Simulation summary

Crystal, Space group, Case, Theory, Remark, Ionization potential [eV], measured
B2AlN3, I-4m2, "(100) surface, 4.1 Å film", PBE0@PBE, -, 6.59, -
MoSTe, P-3m1, "atomically thin sheet, layer count 2", PBE+D3(BJ), -, 5.85, -
ordered GeS0.25Se0.75, Pmc21, "atomically thin sheet, layer count 2", LDA, doubtful, 4.90, -
orthorhombic GeS, Pnma, "sheet, 2 layers", rev-vdW-DF2, -, 5.09, "GeS (orthorhombic (GeS-type, Pnma)): ionisation energy 5.7 eV (photoemission)"